formula & space group & case & method & r2SCAN+U volume [Å3/atom] & r2SCAN+U nearest-neighbour exchange constant (J > 0 ferromagnetic) [meV] & summed Heisenberg exchange of a single magnetic site in r2SCAN+U [meV] & paramagnetic Curie temperature θ$_p$ (r2SCAN+U) [K] & lab value \\
\hline
Eu$_2$MgH$_6$ & #164 & U: 5.8 & r²SCAN+U & 11.66 & 3.02 & 16.9 & 84 & - \\
EuH$_2$ & #62 & U: 6.0 & r²SCAN+U & 14.10 & 2.12 & 2.8 & 14 & volume 14.20 Å³/atom (diffraction), Curie-Weiss temperature 25 K (polycrystal, inverse susceptibility) \\